monoclinic ZrHf2CN2 (C2/m), C2/m order by DFT-PBEsol -> mean atomic volume 12 Å³/atom
chalcopyrite CuGaSe2 (I-42d) by DFT-PBEsol -> mean atomic volume 22 Å³/atom [measured: volume 21.76 Å³/atom (293 K, diffraction)]
orthorhombic indium niobate (Cmmm) by MACE-MPA-0 (machine-learned potential) -> mean atomic volume 13 Å³/atom [measured: InNbO4 (P2/c): volume 11.96 Å³/atom (diffraction)]
rhombohedral AuCoMn2Sb2 (R3m) by PET-OMat-S (machine-learned potential) -> mean atomic volume 19 Å³/atom